{"compound": "monoclinic Pb2Ge2Se3Te3", "space_group": "Cm", "system": "under biaxial strain of +3% in the (001) plane, other dimensions fixed", "method": "rVV10", "calculated Eg [eV]": 0.00}
{"compound": "monoclinic ordered Pt2Ge0.25Si0.75", "space_group": "P2/m", "system": "under biaxial strain of +1% in the (001) plane", "method": "PET-OMAD-S (machine-learned potential)", "V/N [Å^3/atom]": 15.7}
{"compound": "LuInN2", "space_group": "P3m1", "method": "GW (G0W0 from PBE)", "remark": "doubtful", "calculated Eg [eV]": 0.56}
{"compound": "Zr2AlN MAX phase", "system": "under biaxial strain of +2% in the (0001) plane", "method": "DFT (PBE)", "strain along the (0001) plane normal [%]": -1.361}
{"compound": "orthorhombic Zn6SeSTe4", "space_group": "C222", "method": "PBE+D3(BJ)", "ΔHf [eV per atom]": -0.38}
{"compound": "orthorhombic BaPbZr2O6", "space_group": "Pmm2", "system": "-3.6% [100] uniaxial strain, lateral dimensions fixed", "method": "DFT (PBE)", "remark": "doubtful", "conduction-band effective mass [mₑ]": 0.70}
{"compound": "orthorhombic NiCoF2Cl2", "space_group": "Cmmm", "method": "DFT (PBEsol)", "magnetic moment [Bohr magnetons per atom]": 0.17}
{"compound": "orthorhombic TbMnHgIn3", "space_group": "Cmcm", "method": "DFT (PBE)", "remark": "4f levels left out", "calculated k-mesh bandgap (can be wider than the actual bandgap, values under 0.1 eV given as 0) [eV]": 0.00}
{"compound": "rutile WO2", "method": "DFT (PBEsol)", "remark": "doubtful: it includes the strain energy of another functional's geometry", "ΔHf [eV per atom]": -1.94, "measured": "WO2 (P21/c): formation enthalpy = -589.6 kJ/mol (298 K, Kubaschewski thermochemical tables)"}
{"compound": "hexagonal WMoN2Br2", "space_group": "P-6m2", "method": "PBE+D3(BJ)", "ρ [g cm⁻³]": 8.941, "mean nearest-neighbour distance [Å]": 2.356, "length of lattice vector a [Å]": 3.034, "c-axis length [Å]": 10.89, "average distance from the Br site to its 3 nearest neighbors [Å]": 2.629}
{"compound": "tetragonal Pb3S2Se", "space_group": "I4/mmm", "system": "under biaxial strain of +2.4% in the (001) plane, other dimensions fixed", "method": "DFT (PBEsol)", "conduction-band effective mass [mₑ]": 0.15}
{"compound": "BaSeO3", "space_group": "P21/m", "method": "DFT (PBE)", "calculated lowest direct bandgap [eV]": 3.822}
{"compound": "rhombohedral AlIn3SbN3", "space_group": "R3m", "method": "MACE-MPA-0 (machine-learned potential)", "B0 [GPa]": 102}
{"compound": "monoclinic In6PSb5", "space_group": "Pm", "method": "DFT (PBEsol)", "V/N [Å^3/atom]": 33.0}
{"compound": "NbWHf2Ge8", "space_group": "Pmmm", "method": "PET-OMAD-S (machine-learned potential)", "remark": "without LO-TO splitting", "highest phonon wavenumber at q = 0 (without LO–TO splitting) [cm^-1]": 230}
{"compound": "VZr", "space_group": "Pm-3m", "system": "-1.2% uniaxial strain along [001]", "method": "PBE+rVV10L", "magnetic moment [Bohr magnetons per atom]": 0.00}
{"compound": "trigonal Ta2NbCo9", "space_group": "P-3m1", "system": "+3% [11-20] uniaxial strain, lateral dimensions fixed", "method": "PET-OMat-S (machine-learned potential)", "energy relative to the unstrained structure [meV/atom]": 11.85, "uniaxial tensile stress (negative in compression) [GPa]": 10.03}
{"compound": "trigonal TiMo3C4", "space_group": "P3m1", "method": "DFT (PBE)", "remark": "doubtful: it includes the strain energy of another functional's geometry", "ΔHf [eV per atom]": 0.02}
{"compound": "orthorhombic Fe3C", "space_group": "Pnma", "method": "revPBE", "D(E) averaged from about 0.4 eV below to about 0.4 eV above EF [states/eV per atom]": 0.795, "spin polarization P close to the Fermi level [%]": -16.09, "largest local magnetic moment (spin contribution) [μ_B]": 1.988}
{"compound": "ordered In0.5Ga0.5Se", "system": "atomically thin sheet", "method": "PET-OMat-S (machine-learned potential)", "mean 2D Young's modulus [N/m]": 50.12}
{"compound": "orthorhombic ordered Si0.5Ge0.5", "space_group": "Pmma", "method": "DFT-LDA", "lowest zone-centre optic mode frequency (negative when imaginary) [cm^-1]": 101.2}
{"compound": "PtPdSi4", "space_group": "R-3m", "method": "PET-OMat-S (machine-learned potential)", "V/N [Å^3/atom]": 15.5}
{"compound": "hexagonal ZrCo3B2", "space_group": "P6/mmm", "system": "-1% uniaxial deformation along [11-20]", "method": "DFT (r2SCAN)", "V/N [Å^3/atom]": 10.1, "measured": "unstrained ZrCo3B2 (P6/mmm): volume = 10.39 Å³/atom (diffraction)"}
{"compound": "tetragonal TiO2", "space_group": "I41/amd", "system": "in the HfO2 lattice", "method": "MACE-MPA-0+D3(BJ) (machine-learned potential)", "remark": "without LO-TO splitting", "highest phonon wavenumber at q = 0 (without LO–TO splitting) [cm^-1]": 458, "measured": "unstrained TiO2 (rutile, P42/mnm): highest zone-centre phonon = 826 cm⁻¹ (single crystal, B2g mode)"}
{"compound": "monoclinic HfZr2TiO8", "space_group": "Pm", "system": "under biaxial strain of +1.5% in the (001) plane", "method": "DFT (PBEsol)", "V/N [Å^3/atom]": 19.8}
{"compound": "monoclinic Al8C3Si3", "space_group": "Cm", "system": "under biaxial strain of +2% in the (001) plane, other dimensions fixed", "method": "DFT (PBE)", "D(E) averaged from about 0.4 eV below to about 0.4 eV above EF [states/eV per atom]": 0.193, "half-trace of the in-plane stress tensor (compression negative) [GPa]": 4.074}
{"compound": "SnSiC2", "space_group": "R3m", "method": "DFT (PBEsol)", "length of lattice vector a [Å]": 3.322, "c-axis length [Å]": 16.38, "ρ [g cm⁻³]": 5.434, "mean nearest-neighbour distance [Å]": 1.950}
{"compound": "rock-salt TaC", "space_group": "Fm-3m", "system": "-1.5% uniaxial deformation along [111]", "method": "LAK", "remark": "doubtful: it includes the strain energy of another functional's geometry", "energy relative to the unstrained structure [meV/atom]": 8.674}
{"compound": "orthorhombic Co3NiB2", "space_group": "Fmm2", "method": "DFT (PBEsol)", "D(E) averaged from about 0.2 eV below to about 0.2 eV above EF [states/eV per atom]": 1.214, "spin polarization P close to the Fermi level [%]": -52.54, "largest local magnetic moment (spin contribution) [μ_B]": 0.889}
{"compound": "tetragonal HfTiSiGeO8", "space_group": "I-4m2", "method": "DFT (PBEsol)", "V/N [Å^3/atom]": 10.6}
{"compound": "rhombohedral ordered Si0.5Ge0.3Sn0.2", "space_group": "R3m", "system": "+2.4% [0001] uniaxial strain, lateral dimensions fixed", "method": "DFT (r2SCAN)", "energy relative to the unstrained structure [meV/atom]": 6.443, "uniaxial tensile stress (negative in compression) [GPa]": 3.681}
{"compound": "Ta2VN3", "space_group": "P-6", "system": "-2.25% biaxial strain in the (0001) plane, other dimensions held", "method": "DFT-LDA", "energy relative to the unstrained structure [meV/atom]": 27.40, "half-trace of the in-plane stress tensor (compression negative) [GPa]": -19.52}